Calculated properties

rhombohedral In3GaTeSe3 in R3m (under uniaxial strain of -2.4% in the [11-20] direction) was studied in HSE06+D3, where its c equals 52.12 Å, its density equals 5.376 g/cm^3, its mean nearest-neighbour distance equals 2.639 Å, its shortest Se–neighbor distance in the first coordination shell equals 2.525 Å, its longest Se bond length in the first coordination shell equals 2.643 Å and its mean transverse strain ε_trans equals 0.933 %.
Within rev-vdW-DF2, trigonal ZnIn2GeO6 in P-3m1 (remark: doubtful) is found to have a c of 14.12 Å.
rhombohedral TiPt2Al4 in R-3m (ε_biax = -1.5% in the (11-20) plane) was studied in r²SCAN, where its c equals 20.57 Å, its density equals 8.350 g/cm^3, its mean nearest-neighbour distance equals 2.530 Å, its shortest Ti–neighbor distance in the first coordination shell equals 2.698 Å, its longest Ti bond length in the first coordination shell equals 2.999 Å and its out-of-plane strain normal to (11-20) equals 1.553 %.
Within r²SCAN, In3AuAl3Ge2 in P-62m (-1.2% biaxial strain in the (10-10) plane) is found to have a c of 4.209 Å, a density of 7.148 g/cm^3, a mean nearest-neighbour distance of 2.732 Å, a shortest In–neighbor distance in the first coordination shell of 2.834 Å, a longest In bond length in the first coordination shell of 3.731 Å and an out-of-plane strain normal to (10-10) of 1.583 %.
tetradymite-type Bi2Se2Te (ε_biax = +1.5% in the (11-20) plane) was studied in HSE06+D3, where its c equals 30.51 Å, its density equals 7.382 g/cm^3, its mean nearest-neighbour distance equals 2.928 Å, its shortest Bi–neighbor distance in the first coordination shell equals 2.852 Å, its longest Bi bond length in the first coordination shell equals 3.235 Å and its out-of-plane strain normal to (11-20) equals -0.670 %. As measured, unstrained Bi2Se2Te (tetradymite structure, R-3m) has a density of 7.94 g/cm³ (from X-ray cell). As measured, unstrained Bi2Se2Te (tetradymite type, R-3m) has a = 4.218, c = 29.24 Å.
tetragonal Sc2ZrTiCo4 in P4/mmm (ε_biax = +2.4% in the (100) plane) was studied in r²SCAN (remark: doubtful), where its c equals 6.402 Å, its density equals 6.160 g/cm^3, its mean nearest-neighbour distance equals 2.677 Å, its shortest Ti–neighbor distance in the first coordination shell equals 2.653 Å, its longest Ti bond length in the first coordination shell equals 2.735 Å and its out-of-plane strain normal to (100) equals -1.544 %.
Within r²SCAN, tetragonal Cr2Mn3Al in P4/mmm (ε_biax = +0.75% in the (100) plane) is found to have a c of 8.588 Å, a density of 7.239 g/cm^3, a mean nearest-neighbour distance of 2.402 Å, a shortest Mn–neighbor distance in the first coordination shell of 2.352 Å, a longest Mn bond length in the first coordination shell of 2.828 Å and an out-of-plane strain normal to (100) of -0.443 %.
Within HSE06, stannite Cu2HgGeS4 in I-42m (ε_biax = +1% in the (100) plane) is found to have a c of 10.71 Å, a density of 5.395 g/cm^3, a mean nearest-neighbour distance of 2.308 Å, a shortest Hg–neighbor distance in the first coordination shell of 2.564 Å, a longest Hg bond length in the first coordination shell of 2.564 Å and an out-of-plane strain normal to (100) of -1.208 %. When unstrained Cu2HgGeS4 (low-temperature tetragonal, I-42m) is measured, the density is 5.5339 g/cm³ (calculated from X-ray cell). When unstrained Cu2HgGeS4 (stannite, I-42m) is measured, a = 5.487, c = 10.543 Å (300 K).
mu-Nb7Ni6 (under uniaxial strain of -2% in the [1-100] direction) was studied in r²SCAN, where its c equals 26.94 Å, its density equals 9.030 g/cm^3, its mean nearest-neighbour distance equals 2.544 Å, its shortest Nb–neighbor distance in the first coordination shell equals 2.545 Å, its longest Nb bond length in the first coordination shell equals 3.151 Å and its mean transverse strain ε_trans equals 0.623 %.
hexagonal ScFe5 in P6/mmm was studied in r²SCAN (remark: doubtful), where its c equals 3.974 Å.
Ru4Si3Ge in R3 (+1.2% uniaxial strain along [1-100]) was studied in HSE06, where its c equals 8.228 Å, its density equals 8.808 g/cm^3, its mean nearest-neighbour distance equals 2.383 Å, its shortest Ge–neighbor distance in the first coordination shell equals 2.403 Å, its longest Ge bond length in the first coordination shell equals 2.976 Å and its mean transverse strain ε_trans equals -0.319 %.
tetragonal Fe3Ni2 in P4/mmm (under uniaxial strain of +1.6% in the [100] direction) was studied in r²SCAN, where its c equals 17.87 Å, its density equals 8.296 g/cm^3, its mean nearest-neighbour distance equals 2.502 Å, its shortest Fe–neighbor distance in the first coordination shell equals 2.496 Å, its longest Fe bond length in the first coordination shell equals 2.620 Å and its mean transverse strain ε_trans equals -0.457 %.
Within HSE06, beta-MoSi2 in P6_222 (ε_biax = +1.6% in the (10-10) plane) is found to have a c of 6.653 Å, a density of 6.238 g/cm^3, a mean nearest-neighbour distance of 2.574 Å, a shortest Mo–neighbor distance in the first coordination shell of 2.582 Å, a longest Mo bond length in the first coordination shell of 2.690 Å and an out-of-plane strain normal to (10-10) of -0.696 %. Experimentally, unstrained MoSi2 (C40, hexagonal, P6222) has a density of 6.29 g/cm³ (X-ray). Experimentally, unstrained MoSi2 (CrSi2 type, P6222) has a = 4.605, c = 6.56 Å (low-temperature phase).
hexagonal close-packed Al (under uniaxial strain of -0.8% in the [0001] direction) was studied in r²SCAN, where its c equals 4.594 Å and its density equals 2.826 g/cm^3. Experiment gives unstrained Al (fcc, Fm-3m) a density of 2.7 g/cm³.
Within r²SCAN, tetragonal Sr4Ir4Ga2SiGe in I4mm (under uniaxial strain of +1.2% in the [100] direction) is found to have a c of 15.20 Å, a density of 8.036 g/cm^3, a mean nearest-neighbour distance of 2.697 Å, a shortest Si–neighbor distance in the first coordination shell of 2.398 Å, a longest Si bond length in the first coordination shell of 2.398 Å and a mean transverse strain ε_trans of -0.420 %.
Within r²SCAN, L11 PtCu in R-3m (ε_biax = -0.8% in the (10-10) plane) is found to have a c of 12.70 Å, a density of 15.87 g/cm^3, a mean nearest-neighbour distance of 2.634 Å, a shortest Pt–neighbor distance in the first coordination shell of 2.634 Å, a longest Pt bond length in the first coordination shell of 2.727 Å and an out-of-plane strain normal to (10-10) of 0.725 %. Experiment gives unstrained PtCu (L1_1 (rhombohedral, ordered), R-3m) a = 2.7, c = 12.9 Å. Experiment gives unstrained PtCu (rhombohedral mineral, R-3m) a density of 15.63 g/cm³ (calculated from X-ray cell).
Within r²SCAN, rhombohedral HfV2C2 in R-3m (under uniaxial strain of +1.5% in the [11-20] direction) is found to have a c of 21.48 Å, a density of 8.653 g/cm^3, a mean nearest-neighbour distance of 2.081 Å, a shortest V–neighbor distance in the first coordination shell of 2.031 Å, a longest V bond length in the first coordination shell of 2.050 Å and a mean transverse strain ε_trans of -0.314 %.
tetragonal Sc3Rh2Pt in P4/mmm (ε_biax = -1% in the (001) plane) was studied in r²SCAN (remark: doubtful: the k-mesh, or the interpolation on it, may be too coarse), where its c equals 9.842 Å, its density equals 8.848 g/cm^3, its shortest Rh–neighbor distance in the first coordination shell equals 2.782 Å, its longest Rh bond length in the first coordination shell equals 2.787 Å and its out-of-plane strain normal to (001) equals 0.866 %.
Sr2Pt4Si3 in I-4m2 (-1% biaxial strain in the (100) plane) was studied in r²SCAN, where its c equals 19.90 Å, its density equals 9.922 g/cm^3, its mean nearest-neighbour distance equals 2.587 Å, its shortest Si–neighbor distance in the first coordination shell equals 2.380 Å, its longest Si bond length in the first coordination shell equals 2.556 Å and its out-of-plane strain normal to (100) equals 1.164 %.
tetragonal HfSiSe in P4/nmm (ε_biax = +2% in the (100) plane) was studied in r²SCAN, where its c equals 8.499 Å, its density equals 8.537 g/cm^3, its mean nearest-neighbour distance equals 2.692 Å, its shortest Si–neighbor distance in the first coordination shell equals 2.557 Å, its longest Si bond length in the first coordination shell equals 2.793 Å and its out-of-plane strain normal to (100) equals -1.383 %. Experimentally, unstrained HfSiSe (P4/nmm) has a = 3.63, c = 8.32 Å. Experimentally, unstrained HfSiSe (tetragonal, P4/nmm) has a density of 8.65 g/cm³ (X-ray density).
Within r²SCAN, tetragonal PbHg4S5 in I4/mmm (remark: doubtful: two programs disagree under PBEsol) is found to have a c of 27.58 Å.
Within r2SCAN+D3(BJ), Bi2Te3-type In2Te3 (under uniaxial strain of +1.5% in the [11-20] direction) is found to have a c of 29.16 Å, a density of 6.564 g/cm^3, a mean nearest-neighbour distance of 2.925 Å, a shortest In–neighbor distance in the first coordination shell of 2.875 Å, a longest In bond length in the first coordination shell of 3.164 Å and a mean transverse strain ε_trans of -0.519 %. Experimentally, In2Te3 (tetradymite type, R-3m) has a = 4.27, c = 29.65 Å (high-pressure phase). Experimentally, unstrained In2Te3 (cubic, F-43m) has a density of 5.75 g/cm³ (298 K).
Within PBEsol, hexagonal FePdS2 in P-6m2 (under uniaxial strain of -1% in the [0001] direction) (remark: doubtful) is found to have a c of 7.196 Å and a shortest S–neighbor distance in the first coordination shell of 2.227 Å.
tetragonal Pb2ZnF6 in I4/mmm was studied in HSE06 (remark: doubtful: two programs disagree under PBEsol), where its c equals 16.00 Å and its average distance from the Pb site to its 4 nearest neighbors equals 2.496 Å.